First-principles data

With PBE, we obtain for GaAl₃N₄ [Cm] a volume of 10.9 Å³ per atom.
Calculations on HfSn₃Se₈ [I4̄2m] ((001) biaxial strain, ε = -0.75%) with PBEsol yield a strain normal to the (001) plane of 0.840 %.
With LDA, we obtain for cadmium tin nitride (CdSnN₂) [R3m] (with the lattice vectors of ZnSnN₂) a density of states within about 0.2 eV of the Fermi level of 0.113 states/eV per atom.
Calculations on WMo₃Ag₂Pt₂ [Pmm2] with PET-OMat-S (machine-learned potential) yield a bulk modulus of 222 GPa.
With PBEsol, we obtain for V₂InC [P6₃/mmc] a volume of 13.0 Å³ per atom.
Calculations on an isolated sheet of WMo₃O₁₂ (biaxially strained in plane by -2%) with HSE06@PBE (remark: doubtful) yield an ionization potential of 9.62 eV.
With PBE, we obtain for RuCoAl2 [Fm-3m] (-1.6% uniaxial strain along [111]) (remark: without LO-TO splitting) a highest zone-center phonon frequency of 360 cm⁻¹.
In the lab, unstrained SiC (4H, P63mc) shows a hole mass of 1 m_e (density-of-states). With r2SCAN, we obtain for 4H-silicon carbide (uniaxial [0001] strain of +2%) a hole mass (harmonic mean over directions) of 0.667 m_e, an energy relative to the unstrained cell of 7.086 meV/atom and a uniaxial stress, positive in tension of 10.87 GPa.
With MACE-MPA-0 (machine-learned potential), we obtain for In₂TeS [R3̄m] a shear modulus (Hill average) of 15.59 GPa, a Young's modulus (Hill average) of 40.40 GPa, an elastic constant C11 of 56.80 GPa, an elastic constant C12 of 24.98 GPa, an elastic constant C13 of 23.59 GPa and an elastic constant C33 of 42.59 GPa.
Calculations on TiIr₃O₈ [P2/m] (uniaxial [001] strain of +3%, laterally clamped) with r2SCAN yield a density of states within about 0.4 eV of the Fermi level of 0.407 states/eV per atom.
Calculations on Au₂AgIn [P6̄m2] with SevenNet-l3i5 (machine-learned potential) yield a lowest optical phonon at the zone centre (negative if imaginary) of 46.30 cm⁻¹.
With LDA, we obtain for orthorhombic SiS2 [Ibam] (at 4 GPa) a calculated smallest direct gap of 2.624 eV.
Experimentally, unstrained NbS2Cl2 (C2/m) has a band gap of 1.89 eV (single crystal, 298 K, indirect, optical absorption). Calculations on NbS2Cl2 [C2/m] (-3.6% uniaxial strain along [001], other dimensions held) with HSE06@PBE yield a calculated band gap of 2.10 eV.
With LDA, we obtain for CSiO₄ [F4̄3m] a Poisson's ratio (Hill average) of 0.339, a longitudinal speed of sound in a polycrystal of 11.24 km/s, a transverse speed of sound in a polycrystal of 5.546 km/s and an elastic Debye temperature of 785.7 K.
Calculations on Ag3In2Sn [P4/mmm] with LDA yield a lowest optical phonon at the zone centre (negative if imaginary) of 18.44 cm⁻¹.
Calculations on CaLaTi₂O₆ [Fm3̄m] (pressurized to 6 GPa) with PBE+U+SOC yield a volume of 11.8 Å³ per atom.
With MACE-MPA-0 (machine-learned potential), we obtain for Al4AsP3 [P-43m] (+0.75% biaxial strain in the (111) plane) an energy relative to the unstrained cell of 1.444 meV/atom and a mean in-plane stress, positive in tension of 1.433 GPa.
With PBEsol, we obtain for BST50 (BaSrTi₂O₆) [Fm3̄m] a volume of 12.2 Å³ per atom.
Calculations on HZO (HfZrO₄) [P4̄m2] (strained +2.25% in shear between [110] and [001]) with HSE06@PBE yield a calculated band gap of 6.29 eV.
With SevenNet-l3i5 (machine-learned potential), we obtain for WMoO₆ [P4/nmm] ((001) biaxial strain, ε = -0.5%) a volume of 14.5 Å³ per atom.
Calculations on CdZn₅Se₆ [P3m1] with LDA yield a shear modulus (Hill average) of 26.85 GPa, a Young's modulus (Hill average) of 71.18 GPa, an elastic constant C11 of 104.2 GPa, an elastic constant C12 of 52.04 GPa and an elastic constant C13 of 42.31 GPa.
With GFN1-xTB (tight binding), we obtain for zincblende SiGe [F4̄3m] a shear modulus (Hill average) of 39.08 GPa, a Young's modulus (Hill average) of 100.1 GPa, an energy relative to the P-6m2 structure of -2.86 meV/atom, a Poisson's ratio (Hill average) of 0.281 and a Vickers hardness (empirical estimate) of 5.900 GPa.
With r2SCAN, we obtain for InScAl2O6 [P21/c] (+1% biaxial strain in the (001) plane) a volume of 11.1 Å³ per atom.
Experiment gives BeF2 (P3121) a formation enthalpy of -1027 kJ/mol (298 K, Kubaschewski thermochemical tables). Calculations on quartz-type beryllium fluoride [P3₁21] with SevenNet-l3i5 (machine-learned potential) yield a formation energy of -3.31 eV per atom.
Calculations on MnFeAl₄O₈ [I4̄m2] with PBE+U yield a net magnetic moment of 0.07 μB per atom.
Experiment gives unstrained WMoS4 (alloy, P63/mmc) a band gap of 1.4 eV (photoluminescence at ambient conditions). Calculations on WMoS₄ [P6̄m2] (strained +5.4% in shear between [11̄00] and [0001]) with B3LYP yield a calculated band gap of 1.81 eV.
Experimentally, Si (diamond structure, Fd-3m) at ambient pressure has a band gap of 1.12 eV. Calculations on R8 silicon (pressurized to 7.5 GPa) with PBE yield a calculated band gap of 0.00 eV.
With PBEsol, we obtain for W2VN3 [Immm] (remark: not the ground state) a density of states within about 0.2 eV of the Fermi level of 0.686 states/eV per atom, a spin polarisation near the Fermi level of 28.63 % and a largest spin moment on one atom of 1.347 μB.
With r2SCAN, we obtain for PbSi5C3Ge3 [P3m1] (+2.25% uniaxial strain along [1-100]) a density of states within about 0.4 eV of the Fermi level of 0.086 states/eV per atom.
With PBE, we obtain for BiCu [P6₃/mmc] a lowest optical phonon at the zone centre (negative if imaginary) of 53.31 cm⁻¹.
With LDA, we obtain for lithium bismuthate (LiBiO₃) [R3̄] (with the lattice vectors of LiNbO₃) a mean electron effective mass of 0.37 electron masses.
Calculations on CsN₂ [I4/mmm] with PBEsol yield a lattice constant a of 4.549 Å, a lattice constant c of 7.196 Å, a density of 3.589 g/cm³ and a mean distance to the nearest neighbour of 1.784 Å.